Simulation summary

TiCu2Al in P4mm, (110) surface, 6.2 Å film by PBE => surface energy σ 1.54 J/m²
ordered Ga0.75In0.25N(010) slab in Cm, 5.0 Å film by HSE06@PBE => E_vac − E_CBM 4.42 eV
C49 TiSi2(001) slab in Cmcm, 7.2 Å film by PBE => average distance from each atom to its closest neighbor 2.466 angstrom, film thickness (nucleus to nucleus) 5.576 angstrom, min. internuclear distance 2.375 angstrom
ordered GeI0.5Br1.5, sheet by PBE => E_vac − E_CBM 3.98 eV
ZrSSe in P3m1, I substituting for Se, 1 in 9 by PBE+D3(BJ) => lattice parameter a 3.685 angstrom, length of lattice vector c 5.979 angstrom, doped-site bond distance d_avg, averaged over the 3 nearest neighbours 2.965 angstrom, relative change in volume per atom 1.506 %
ZnSiO3 in R32, Cu_Zn, 1 in 8 by PBEsol => substitution energy E_sub 2.26 eV
CeAgCuGe2 in I-4m2 by PBE => calculated E_g 0.00 eV
Hg2MgTe3 in P3m1, neutral Hg_Mg, 24-atom cell by PBEsol => average outward relaxation of the first-neighbor shell around the defect 0.031 angstrom, maximum displacement of a host atom from its unrelaxed position 0.051 angstrom
cubic antiperovskite Na3OCl, Se_Cl, 1 in 8 by r2SCAN+rVV10 => net spin magnetic moment per cell 1 Bohr magnetons, maximum local spin moment 0.135 Bohr magnetons
InAl4BN6 in Cm by PBEsol => density ρ 4.223 g/cm³, average distance from each atom to its closest neighbor 1.805 angstrom, lattice parameter a 11.46 angstrom, b 3.091 angstrom, length of lattice vector c 7.297 angstrom, β angle of the conventional unit cell 104.9 deg
Nb2V2CN3 in Imm2 by MACE-MPA-0 (machine-learned potential) (remark: without LO-TO splitting) => maximum zone-center phonon frequency (no LO-TO splitting) 578 cm⁻¹
ordered Zr0.5Ti0.5O2(001) slab in P2_1, 10.3 Å film by r2SCAN => E_vac − E_CBM 1.37 eV
La2Pd2Cd in P4/mbm, neutral Pd_i, 30-atom cell by revPBE => density of states within about 0.4 eV of the Fermi energy 0.601 states/eV per atom
ordered SnS1.25Se0.75 in R3m, Br_S (site 3 of 3), 20% Br by PBE => calculated maximum gap around the Fermi energy 0.546 eV, calculated energy separation between the highest filled and lowest empty states 0.000 eV [lab value: undoped SnS1.25Se0.75 (alloy, P-3m1): optical gap 1.71 eV (300 K, piezoreflectance)]
Si2CGe(110) slab in Pmn2_1, 12.7 Å film by PBE => average distance from each atom to its closest neighbor 2.012 angstrom, film thickness (nucleus to nucleus) 11.05 angstrom, min. internuclear distance 1.816 angstrom
In2GaAlO6 in R3 by mBJ => calculated E_g 4.11 eV
Mn2CoNiP2 in P21/m, (010) surface, 3.4 Å film by PBEsol => E_vac − E_F 4.63 eV
K3Pb in Pm-3m by PBEsol => density ρ 3.025 g/cm³, average distance from each atom to its closest neighbor 3.979 angstrom, lattice parameter a 5.627 angstrom, mean separation ⟨d⟩ between potassium and its 12 closest neighbors 3.979 angstrom, mean separation ⟨d⟩ between lead and its 12 closest neighbors 3.979 angstrom
TaW2N3 in P-6m2, neutral H_i, 24-atom cell, from the pure elements by PBE => formation enthalpy 1.70 eV
rutile VO2 in P42/mnm, (001) surface, 5.7 Å film by PBE => E_vac − E_F 4.86 eV [lab value: VO2 (P21/c): work function 4.81 eV]
WSeTe in P-3m1, sheet, 1 layer by PBE+D3(BJ) (remark: doubtful) => m_e* 0.54 m_0
BaSr2P2O8 in R-3m, neutral Vac_Sr, 26-atom cell by PBE => average outward relaxation of the first-neighbor shell around the defect 0.056 angstrom, maximum displacement of a host atom from its unrelaxed position 0.383 angstrom
Ga2SeS in Pmn21, (110) surface, 10.4 Å film by r2SCAN => VBM depth below vacuum 5.81 eV
B1 YP, La_Y, 1 in 16 by PBE => density of states within about 0.4 eV of the Fermi energy 0.108 states/eV per atom
LaTaO4 in C2/c by MACE-MPA-0+D3(BJ) (machine-learned potential) => cell volume per atom 13.8 Å3/atom [lab value: LaTaO4 (Cmc21): volume 13.70 Å³/atom (diffraction)]
Heusler MnRh2Ge(110) slab, 4.3 Å film by PW91 => E_vac − E_F 4.42 eV
Ge5SSeTe3(010) slab in Cm, 8.2 Å film by LDA => E_vac − E_CBM 4.21 eV
Cs4SnPbCl12 in P4/mmm by PBE+D3(BJ) (remark: doubtful) => direction-averaged hole mass m_h (harmonic mean) 1.719 m_0
NiCu2Au in P2/m by LDA => calculated E_g 0.00 eV
SnGeSi6O16 in Immm by SevenNet-l3i5 (machine-learned potential) => cell volume per atom 8.7 Å3/atom
ordered Sc0.6Al0.4N in C2/m by r2SCAN => m_e* 0.36 m_0
2H-TaS2 in P6_3/mmc, sheet, 3 layers by LDA => cleavage energy 0.23 J/m²